C3Te2 (Cmce)
functional: rev-vdW-DF2
volume per atom: 24.6 Å³ per atom

Rb4OsO4 (C2/m)
functional: HSE06
volume per atom: 22.0 Å³ per atom

Lu2OS2 (P21/c), at 10 GPa
functional: r²SCAN
remark: doubtful
electron band mass: 1.47 m_e

higher manganese silicide Mn4Si7, [001] axis strained uniaxially by +1.6%
functional: AM05
remark: doubtful
electron band mass: 5.11 m_e

tetragonal Rb2HfClBr5 (I4mm)
functional: TASK
remark: doubtful
electron band mass: 1.94 m_e

rhombohedral Pb4SnS4Te (R3m)
functional: HSE06
calculated minimum direct energy gap: 0.569 eV

tetragonal Cu2BiInSe4 (I-42m)
functional: LDA
hole conductivity effective mass (directional harmonic mean): 1.255 m_e

Sr2CaSe3 (Cmcm)
functional: HSEsol
calculated bandgap energy: 2.52 eV

monoclinic Fe2Pt5Ni3 (C2/m)
functional: PBEsol+DMFT
long-time d-shell moment in the paramagnet (maximum over sites): 2.650 μ_B
largest instantaneous d-shell magnetic moment: 2.853 μ_B

monoclinic AgZn2InSe4 (Pm)
functional: vdW-DF-C09
formation energy: -0.42 eV per atom

rhombohedral Ti3Ni4 (R-3), at p = 6 GPa
functional: MEAM (force field)
volume per atom: 12.6 Å³ per atom
expt.: Ti3Ni4 (R-3) at ambient pressure: volume = 13.23 Å³/atom (diffraction)

orthorhombic CaPb2Te2Se (Immm)
functional: AK13
hole conductivity effective mass (directional harmonic mean): 0.230 m_e

tetragonal MnCu3Te4 (P-42m), keeping the MnFe3Te4 lattice
functional: LDA
net magnetic moment μ: 0.27 μB/atom

monoclinic Au3AgSn3 (Cm), -1% biaxial strain parallel to (100)
functional: TM
volume per atom: 21.2 Å³ per atom

trigonal Nb4Ge2BC (P312)
functional: LDA
remark: doubtful: it includes the strain energy of another functional's geometry
formation energy: -0.61 eV per atom

NbMo3S7Se (P3m1)
functional: GFN1-xTB (tight binding)
remark: doubtful: it relaxed to a cell whose proportions differ from the given one's by over 8%
volume per atom: 17.6 Å³ per atom

tetragonal CuSnSb2 (I-42d), -1.5% biaxial strain parallel to (001)
functional: PBEsol
volume per atom: 28.8 Å³ per atom

trigonal RbAlBiH (P3m1)
functional: HSE06
formation energy: -0.33 eV per atom

tetragonal CoIn6 (P4/mmm), [100] axis strained uniaxially by -1%
functional: PBEsol
volume per atom: 22.5 Å³ per atom

monoclinic PdSiSe3 (C2/m), [100] axis strained uniaxially by +1%
functional: r2SCAN+rVV10
hole conductivity effective mass (directional harmonic mean): 1.139 m_e

tetragonal Sr2CuO2ClBr (I4mm)
functional: rSCAN
remark: doubtful: it includes the strain energy of another functional's geometry
formation energy: -2.31 eV per atom

orthorhombic CrV2CN2 (Fmmm)
functional: r²SCAN
net magnetic moment μ: 0.00 μB/atom

Fe5Si7 (I4mm), -2% biaxial strain in the (001) plane
functional: PBEsol
cell parameter a: 7.220 Å
unit-cell edge length c: 5.598 Å
volumetric mass density: 5.415 g cm⁻³
mean nearest-neighbour distance: 2.253 Å
distance from iron to the closest atom in its first coordination shell: 2.169 Å
longest Fe–neighbour distance in the first coordination sphere: 2.466 Å

orthorhombic Sc4TeS2 (Cmcm)
functional: PBEsol
DOS within ~0.4 eV of EF: 0.598 states/eV per atom

tetragonal SrMnGe (P4/nmm)
functional: PBEsol+SOC
DOS within ~0.2 eV of EF: 0.653 states/eV per atom
highest spin moment of any atom: 2.294 μ_B
maximum on-site orbital magnetic moment (absolute value): 0.025 μ_B
expt.: ordered moment = 3.29 μB (for Mn, at a low temperature, by neutron diffraction)

C23H6F10O2S2 (P-1), at 2 GPa
functional: r2SCAN+D3(BJ)
volume per atom: 10.2 Å³ per atom
expt.: C23H6F10O2S2 (P-1) at ambient pressure: volume = 12.06 Å³/atom (293 K, diffraction)

Mg2NiGa3 (R-3m)
functional: SevenNet-l3i5 (machine-learned potential)
volume per atom: 16.3 Å³ per atom

monoclinic C6F4S4 (P21/c)
functional: rVV10
volume per atom: 15.3 Å³ per atom

monoclinic WAs4 (C2/c)
functional: rMS-RPBEl
DOS within ~0.2 eV of EF: 0.245 states/eV per atom

monoclinic C22H14N2 (P21/c), at p = 1 GPa
functional: r2SCAN+D3(BJ)
calculated minimum direct energy gap: 2.203 eV

trigonal Hg3Cd5S7Se (P3m1)
functional: r²SCAN
formation energy: -0.56 eV per atom

trigonal K2TiN2 (P-3m1), +2.4% equibiaxial strain in (0001), other strain components zero
functional: r2SCAN+rVV10
calculated bandgap energy: 0.00 eV